Crystal  Symmetry  Case  Method  Remark  Result  measured
Ti2NbSb  Ama2  -0.75% biaxial strain in the (001) plane  r²SCAN  -  density of electronic states g(E) within roughly 0.2 eV on either side of the Fermi level 1.267 states/eV per atom; strain energy 0.928 meV per atom; direction-averaged in-plane stress σip (positive for tension) -1.166 GPa  -
orthorhombic silicon disulfide  -  -4.5% biaxial strain in the (010) plane  RS-DDH  -  calculated minimum direct energy gap 5.162 eV  -
BiAsSb2S3Te3  Pm  -  PET-MAD-S 1.6+D3(BJ) (machine-learned potential)  without LO-TO splitting  top zone-centre optical mode 266 cm-1  -
copper indium oxide  C2  -  GGA-PBEsol  -  crystal density 6.682 g/cm^3; average nearest-neighbor distance 2.008 angstrom; cell parameter a 6.557 angstrom; b lattice parameter 10.09 angstrom; c-axis lattice parameter 3.855 angstrom; lattice parameter β (conventional cell) 124.9 deg  -
NiN4H6O4  C2/m  at 4 GPa  vdW-DF-cx  doubtful  hole effective mass mh* harmonically averaged over directions 7.468 m_e  -
NaNCO  Cmcm  -  rVV10  -  incompressibility 32 GPa  -
CsCl-type lanthanum arsenide  -  -  MACE-MPA-0 (machine-learned potential)  -  volume 26.4 A^3/atom  LaAs (Fm-3m): volume 28.72 Å³/atom (diffraction)
AuAg2Te2  C2/m  -2.4% biaxial strain in the (010) plane  PET-MAD-S 1.6 (machine-learned potential)  -  volume 24.0 A^3/atom  -
CaAgBi  P4/nmm  -  GGA-PBEsol  -  volume 25.9 A^3/atom  -
Ta2WSiC4  P3m1  -  r²SCAN  -  ΔHf 0.08 eV per atom  -
CuAuSn8  C222  -  GGA-PBEsol  -  volume 24.0 A^3/atom  -
lanthanum(III) chloride  P63/mmc  -  GGA-PBEsol  -  ΔHf -2.36 eV per atom  LaCl3 (P63/m): formation enthalpy -1072.2 kJ/mol (298 K)
Cs2PoI6  Fm-3m  +1.5% biaxial strain in the (110) plane  GGA-PBEsol  -  strain energy 1.338 meV per atom; direction-averaged in-plane stress σip (positive for tension) 0.284 GPa  -
Ni5Cu3In4  P3m1  -  PET-OMat-S (machine-learned potential)  -  elastic tensor component C11 194.8 GPa; elastic tensor component C12 111.6 GPa; elastic tensor component C13 80.64 GPa; elastic tensor component C33 204.2 GPa; elastic tensor component C44 14.43 GPa  -
ordered Ga0.5Al0.5N  P3m1  P3m1 order with 12% unlike pairs  LDA  doubtful: it includes the strain energy of another functional's geometry  ΔHf -1.29 eV per atom  -
VMoB  Cmcm  -  BEEF-vdW  -  density of electronic states g(E) within roughly 0.2 eV on either side of the Fermi level 0.472 states/eV per atom  -
TiSb3P  Pm  +2% uniaxial strain along [010]  HSE06  -  volume 23.7 A^3/atom  -
Pd4NiAuIn6  I4/mmm  -  GGA-PBEsol  -  incompressibility 127 GPa  -
K4CdAsP  R3m  -  PET-OMat-S (machine-learned potential)  -  Voigt–Reuss–Hill shear modulus 7.26 GPa; Hill-averaged Young's modulus 18.81 GPa; elastic tensor component C11 26.84 GPa; elastic tensor component C12 8.75 GPa; elastic tensor component C13 8.10 GPa; elastic tensor component C33 35.12 GPa  -
TiMn2Fe5  I4/mmm  -  r²SCAN  doubtful  volume 13.1 A^3/atom  -
ordered Cd0.8Zn0.2S  I-4m2  -0.8% biaxial strain in the (001) plane  PET-MAD-S 1.6 (machine-learned potential)  -  volume 24.0 A^3/atom  -
PtPdSe3S  P1  -  LDA  doubtful: it includes the strain energy of another functional's geometry  energy relative to the ordered Cm structure 1.153 meV per atom  -
Al5Zn  Pmma  -  SCAN  -  density of electronic states g(E) within roughly 0.4 eV on either side of the Fermi level 0.377 states/eV per atom  -
CrRuFeGa  F-43m  -  LAK  -  density of electronic states g(E) within roughly 0.2 eV on either side of the Fermi level 0.928 states/eV per atom; ⟨vF⟩ 2.399 10⁵ m/s; spin polarization near EF -15.59 %; largest local spin magnetic moment μ_spin 2.893 μB  -
NbW3SSe7  Cm  -  rev-vdW-DF2  -  density of electronic states g(E) within roughly 0.4 eV on either side of the Fermi level 0.299 states/eV per atom  -
Ge3Si4C3  Cm  -  HSE06  -  density of electronic states g(E) within roughly 0.2 eV on either side of the Fermi level 0.074 states/eV per atom  -
LiLuO2  I41/amd  +1.5% biaxial strain in the (110) plane, other dimensions held  TASK  -  me* 0.48 m_e  -
P2Te3  C2/m  -  HSE06+D3(BJ)  doubtful: it includes the strain energy of another functional's geometry  ΔHf 0.21 eV per atom  -
Ti4CuAl5  P4/mmm  -  r²SCAN  -  volume 15.4 A^3/atom  -
TaGe  Fm-3m  -  HSE06  -  incompressibility 169 GPa  -
vanadium monoselenide  P63/mmc  -1.2% biaxial strain in the (10-10) plane  r²SCAN  not the ground state  c-axis lattice parameter 6.124 angstrom; crystal density 5.681 g/cm^3; average nearest-neighbor distance 2.663 angstrom; shortest bond length from Se to its first coordination sphere 2.663 angstrom; distance from selenium to the furthest atom in its first coordination sphere 2.678 angstrom; perpendicular strain ε⊥ along the (10-10) normal 0.961 %  unstrained VSe (NiAs type, P63/mmc): a = 3.58, c = 5.98 Å
TaRu5Al4  P4/mmm  -  LDA  -  density of electronic states g(E) within roughly 0.2 eV on either side of the Fermi level 0.599 states/eV per atom  -